Calculated properties

Compound	Space group	System	Functional	Remark	Highest phonon wavenumber at q = 0 (without LO–TO splitting) [cm^-1]	experiment
tetragonal KHF2	-	uniaxially strained by -0.75% along [110]	DFT (PBEsol)	without LO-TO splitting	1652	unstrained KHF2 (I4/mcm): highest zone-centre phonon = 1450 cm⁻¹ (infrared absorption between 90 and 293 K)
orthorhombic AlSb	Pmmn, no. 59	+0.8% isotropic strain within the (100) plane	DFT (PBE)	without LO-TO splitting	197	unstrained AlSb (F-43m): highest zone-centre phonon = 319 cm⁻¹ (infrared reststrahlen reflectivity)
CdZnSeTe	Pmm2	-0.8% biaxial strain in the (100) plane	DFT (PBE)	without LO-TO splitting	177	-
tetragonal ordered Sn0.125Si0.375Ge0.5	P-4m2, no. 115	uniaxially strained by +1.6% along [001]	DFT (PBE)	without LO-TO splitting	379	-
rhombohedral InBN2	R3m, no. 160	-	PET-OMat-S (machine-learned potential)	without LO-TO splitting	1141	-
rhombohedral Sb2Te3	R-3m, no. 166	-4.5% isotropic strain within the (0001) plane	PBE+D3(BJ)	without LO-TO splitting	180	unstrained Sb2Te3 (R-3m): highest zone-centre phonon = 166.4 cm⁻¹ (Raman)
Zn2SeTe	P3m1	+4.5% shear strain between [1-100] and [0001]	MACE-MPA-0 (machine-learned potential)	without LO-TO splitting	190	-
tetragonal chalcocite (Cu2S)	-	uniaxially strained by -1% along [110]	PET-OMat-S (machine-learned potential)	without LO-TO splitting	312	-
orthorhombic NbW2Si6	C222, no. 21	-	MACE-MPA-0 (machine-learned potential)	without LO-TO splitting	425	-
Zr3Co3GeSi2	P-62m	-	SevenNet-0 (machine-learned potential)	without LO-TO splitting	322	-
Pb3HfTi2O9	Cmmm	-	SevenNet-0 (machine-learned potential)	without LO-TO splitting	785	-
Sb3AlAs4	Pmm2	-	SevenNet-l3i5 (machine-learned potential)	without LO-TO splitting	270	-
B2 TiRu	-	-	DFT (PBE)	without LO-TO splitting	220	-
NaZn2Ge2	I4/mmm	-1% uniaxial strain along [001]	DFT (PBEsol)	without LO-TO splitting	257	-
trigonal HgZnSeTe	P3m1, no. 156	-	PET-MAD-S 1.6 (machine-learned potential)	without LO-TO splitting	203	-
SnO	-	free-standing 2D crystal, strained +4% along both in-plane axes	DFT (PBEsol)	without LO-TO splitting	484	-